{"formula": "Hf2Ti2Al3", "sg": "P6/mmm, no. 191", "case": "-1.5% [1-100] uniaxial strain", "xc": "r²SCAN", "mean atomic volume [A^3/atom]": 17}
{"formula": "Ge", "sg": "Pm-3n, no. 223", "xc": "OFR2", "mean atomic volume [A^3/atom]": 19, "observed": "Ge (Fd-3m): volume 22.63 Å³/atom (298 K, diffraction)"}
{"formula": "Mg2Ge2Se3Te3", "sg": "Cm", "case": "-2% biaxial strain in the (001) plane", "xc": "rev-vdW-DF2", "mean atomic volume [A^3/atom]": 26}
{"formula": "CrSi2-type TaGe2", "xc": "SCAN", "mean atomic volume [A^3/atom]": 16, "observed": "volume 15.79 Å³/atom (diffraction)"}
{"formula": "Hg3S2Se", "sg": "I-4m2", "xc": "PBEsol", "mean atomic volume [A^3/atom]": 27}
{"formula": "ordered Ba0.5Sr0.5O", "sg": "P-6m2, no. 187", "case": "+1% [11-20] uniaxial strain", "xc": "AM05", "mean atomic volume [A^3/atom]": 19}
{"formula": "IrCo5Ni", "sg": "Cmmm, no. 65", "case": "(100) in-plane biaxial strain of +2%", "xc": "MACE-MPA-0 (machine-learned potential)", "mean atomic volume [A^3/atom]": 12}
{"formula": "Ba3Cu", "sg": "Cmmm, no. 65", "xc": "HSE06", "mean atomic volume [A^3/atom]": 57}
{"formula": "Zr2V2C3N", "sg": "R-3m, no. 166", "xc": "SCAN+rVV10", "mean atomic volume [A^3/atom]": 11}
{"formula": "La5CoSn", "sg": "P4/mmm, no. 123", "case": "(001) in-plane biaxial strain of -2.4%", "xc": "PBEsol", "mean atomic volume [A^3/atom]": 27}
{"formula": "Hf2SnSSe5", "sg": "P3m1, no. 156", "case": "(0001) in-plane biaxial strain of +1%", "xc": "HSE06+D3", "mean atomic volume [A^3/atom]": 26}
{"formula": "Hg4SSe2Te", "sg": "P-4m2", "xc": "PBEsol", "mean atomic volume [A^3/atom]": 29}
{"formula": "Ta4NbGa3", "sg": "I4/mmm, no. 139", "xc": "LAK", "mean atomic volume [A^3/atom]": 18}
{"formula": "Sr3Sb2O8", "sg": "R-3m, no. 166", "case": "(0001) in-plane biaxial strain of +1%", "xc": "PET-OMAD-S (machine-learned potential)", "mean atomic volume [A^3/atom]": 16}
{"formula": "GaAl2N3", "sg": "Amm2", "xc": "HSE06", "mean atomic volume [A^3/atom]": 10}
{"formula": "AgAuBi8", "sg": "C222, no. 21", "xc": "BEEF-vdW", "mean atomic volume [A^3/atom]": 32}
{"formula": "Li2CdGeS3Te", "sg": "Cm, no. 8", "xc": "r²SCAN", "mean atomic volume [A^3/atom]": 23}
{"formula": "ordered Zr0.25Ti0.75Se2", "sg": "R-3m, no. 166", "xc": "r2SCAN+D3(BJ)", "mean atomic volume [A^3/atom]": 23}
{"formula": "zinc-blende CdSe", "case": "(110) in-plane biaxial strain of +2.4%", "xc": "PET-OMAD-S (machine-learned potential)", "mean atomic volume [A^3/atom]": 29, "observed": "unstrained CdSe (P63mc): volume 28.05 Å³/atom (diffraction)"}
{"formula": "WMoIrRh", "sg": "Pmmm, no. 47", "xc": "rev-vdW-DF2", "mean atomic volume [A^3/atom]": 15}
{"formula": "ordered In0.75Al0.25As", "sg": "Cmmm, no. 65", "xc": "PET-OMat-S (machine-learned potential)", "mean atomic volume [A^3/atom]": 23}
{"formula": "Ag5Al4", "sg": "P-1, no. 2", "case": "+0.75% [001] uniaxial strain", "xc": "EAM (force field)", "mean atomic volume [A^3/atom]": 17}
{"formula": "C6H8N8O8", "sg": "C2/m, no. 12", "xc": "rVV10", "mean atomic volume [A^3/atom]": 9, "observed": "volume 9.69 Å³/atom (294 K, diffraction)"}
{"formula": "C18H10Te4", "sg": "P-1, no. 2", "case": "at 1.5 gigapascals", "xc": "r2SCAN+D4", "mean atomic volume [A^3/atom]": 12}
{"formula": "WMo2S2Te4", "sg": "P3m1, no. 156", "case": "-1% [11-20] uniaxial strain", "xc": "rev-vdW-DF2", "mean atomic volume [A^3/atom]": 23}
{"formula": "VTi2Si2C5", "sg": "P3m1, no. 156", "xc": "HSE06", "mean atomic volume [A^3/atom]": 12}
{"formula": "C7H3F2As", "sg": "P2_1/m, no. 11", "xc": "HSE06+D3(BJ)", "mean atomic volume [A^3/atom]": 13}
{"formula": "La4PtSeS2", "sg": "Imma, no. 74", "case": "Imma atomic arrangement with 62% mixed pairs", "xc": "r²SCAN", "mean atomic volume [A^3/atom]": 27}
{"formula": "Ga3B2P2Sb3", "sg": "I-4m2, no. 119", "xc": "SevenNet-l3i5 (machine-learned potential)", "remark": "doubtful: it relaxed to a cell whose proportions differ from the given one's by over 8%", "mean atomic volume [A^3/atom]": 21}
{"formula": "V2Re2Mo3", "sg": "C2/m", "xc": "r²SCAN", "mean atomic volume [A^3/atom]": 15}
{"formula": "BaBi2Sc2S7", "sg": "R32, no. 155", "xc": "r²SCAN", "mean atomic volume [A^3/atom]": 36}
{"formula": "CsTlSe", "sg": "P4/nmm, no. 129", "xc": "HSE06", "mean atomic volume [A^3/atom]": 39}